Simulation summary

According to r²SCAN+D3(BJ), a sheet of ZrS2 (R-3m) (2 layers) has a harmonic mean of the directional hole effective masses of 0.286 m0.
According to HSE06 hybrid DFT, NbTi$_2$TeSe$_5$ (Cm) has a calculated energy gap of 0.0 eV.
At the HSE06 hybrid DFT level, Cl at the S position (site 2 of 5) in a sheet of ZrSn$_4$S$_{10}$ (sublattice concentration 1/20) shows a calculated largest eigenvalue gap in the neighborhood of the Fermi level of 1.458 eV and a calculated E$_{gap}$ (HOMO-LUMO) of 0.000 eV.
At the HSE06 hybrid DFT level, YFe$_4$Ni$_8$ (C2/m) shows a density of states within about 0.4 eV of the Fermi energy of 0.222 states/eV per atom, a degree of spin polarisation around E$_F$ of 8.27 % and a largest local spin magnetic moment μ$_{spin}$ of 3.320 μ_B.
According to r2SCAN meta-GGA, the (010) surface plane of VO$_2$ (Cmcm) (slab thickness = 10.4 Å) has a net magnetization of 0.3 μ_B/atom.
At the PBEsol+DMFT level, a neutral missing O atom (3-fold site) in MnPt$_3$O$_6$ (Cmmm) (30-atom supercell) (remark: not the ground state) shows a maximum long-time d-shell magnetic moment in the paramagnetic phase of 4.857 μ_B and a maximum instantaneous local moment of a d shell of 4.871 μ_B.
According to PBEsol+D3, a neutral missing Ba atom in Ba$_2$PI (R$\bar{3}$m) (28-site supercell, all Δμ = 0 relative to the elemental phases) (remark: doubtful: it includes the strain energy of another functional's geometry) has a defect formation enthalpy ΔH$_f$ of 4.9 eV.
At the r2SCAN meta-GGA level, Os$_2$B$_3$ (P6$_3$/mmc) shows a cell parameter a of 2.928 Å, a lattice parameter c of 12.88 Å, a ρ$_{calc}$ of 14.34 g/cm³, an average distance from each atom to its closest neighbor of 2.067 Å and a min. internuclear distance of 1.869 Å. In experiments on it, a = 2.909, c = 12.945 Å and the density is 14.48 g/cm³ (hexagonal, theoretical density).
At the DFT (PBEsol) level, Co$_4$ZnGa$_3$ (P4/mmm) (remark: without LO-TO splitting) shows an ω$_{max}$(Γ) of 276 cm⁻¹.
According to rVV10, Zr$_2$PdS$_4$ (I4$_1$/amd) has a calculated E$_{gap}$ (HOMO-LUMO) of 0.000 eV.
According to optPBE-vdW, a neutral missing Ir atom in IrBiO$_4$ (P$\bar{1}$) (36-site supercell, all Δμ = 0 relative to the elemental phases) (remark: doubtful: it includes the strain energy of another functional's geometry) has a defect formation enthalpy ΔH$_f$ of 5.5 eV.
At the r²SCAN+D4+SOC level, O at the N position (site 2 of 2) in B$_3$N$_2$As (R32) (doped with 6.25% oxygen) shows a calculated largest eigenvalue gap in the neighborhood of the Fermi level of 1.242 eV and a calculated E$_{gap}$ (HOMO-LUMO) of 0.000 eV.
At the DD-r²SCANH level, Te substituting for Br in KIBr2 (R-3m) (1 in 14) shows a calculated E$_{gap}$ (HOMO-LUMO) of 2.354 eV, a net μ$_{spin}$ per cell of 1 μ_B and a largest local spin magnetic moment μ$_{spin}$ of 0.585 μ_B.
According to r2SCAN meta-GGA, Y$_3$Sc$_2$ (R$\bar{3}$m) has a density of states within about 0.4 eV of the Fermi energy of 1.617 states/eV per atom.
At the DFT-LDA level, Pt substituting for Au in Zr2AuAg (I4/mmm) (1 in 8) shows a density of states within about 0.4 eV of the Fermi energy of 0.973 states/eV per atom.
According to r2SCAN meta-GGA, Au$_8$Zn$_2$Sn (C2/m) has an atomic volume of 18 A^3/atom.
According to optB88-vdW, Hf2Pt2S3Se5 (Cm) (remark: doubtful: it includes the strain energy of another functional's geometry) has an E$_f$ of -0.9 eV/atom.
At the r²SCAN+SOC level, a neutral In-on-Mg antisite (next to 2 In and 10 Mg) in Mg$_7$In (C2/m) (32-atom host supercell, Mg-rich regime) (remark: doubtful: it includes the strain energy of another functional's geometry) shows a defect formation enthalpy ΔH$_f$ of 0.1 eV.
At the r2SCAN meta-GGA level, FeRuP2 (C2) shows a K$_0$ of 212 GPa.
At the r²SCAN+D3(BJ)-ATM level, YScCu$_2$Ga$_2$ (P$\bar{3}$m1) (remark: doubtful: it includes the strain energy of another functional's geometry) shows an E$_f$ of -0.6 eV/atom.
At the DFT (PBEsol) level, Ca$_4$Ag$_2$Ga (R$\bar{3}$m) shows a density of states within about 0.2 eV of the Fermi energy of 0.570 states/eV per atom.
At the DFT (PBEsol) level, Nb$_2$MoSi$_2$ (P4/mbm) shows an atomic volume of 15 A^3/atom.
At the HSE06 hybrid DFT level, Sc$_4$Pd$_2$AgIn (R$\bar{3}$m) shows a density of states within about 0.4 eV of the Fermi energy of 0.514 states/eV per atom.
At the HSE06 hybrid DFT level, Ag3AuSn2S4Te2 (P1) (remark: doubtful: it includes the strain energy of another functional's geometry) shows an energy relative to the composition-weighted average of Ag$_2$SnS$_2$Te and Au$_2$SnS$_2$Te in their Cmc21 forms of 10.83 meV/atom.
At the SOGGA level, V$_2$MnBr$_6$ (C2/m) (remark: not the ground state; doubtful: the gap is so narrow that the bands may be inverted) shows an electron effective mass of 1.71 m0.
According to DFT (PBEsol), Ta$_2$Mn$_3$Ni (R$\bar{3}$m) has a density of states within about 0.4 eV of the Fermi energy of 0.976 states/eV per atom.
At the r²SCAN+D3(BJ) level, Se at the I position in Rb$_2$MgCl$_2$I$_2$ (I4/mmm) (sublattice concentration 1/10) shows a net μ$_{spin}$ per cell of 1 μ_B and a largest local spin magnetic moment μ$_{spin}$ of 0.620 μ_B.
According to OFR2, a film with its surfaces parallel to the (001) planes of HfAg (roughly 13 Å in thickness, outermost Hf sites occupied by Zr) has a work function Φ of 4.1 eV.
According to HSE06 hybrid DFT, Ag at the Cu position in RuCu$_2$Al$_6$ (P$\bar{3}$m1) (sublattice concentration 1/8) has a density of states within about 0.4 eV of the Fermi energy of 0.301 states/eV per atom.
According to r2SCAN meta-GGA, the (100) surface plane of AcZnAsO (P4/nmm) (slab thickness = 8.3 Å) has a CBM depth below vacuum of 2.4 eV.
According to AM05, TiVO$_3$ (R3c) (remark: not the ground state) has a largest local spin magnetic moment μ$_{spin}$ of 1.952 μ_B.
According to DFT (PBEsol), Sc$_8$CN$_3$ (R$\bar{3}$m) has a density of states within about 0.4 eV of the Fermi energy of 0.689 states/eV per atom.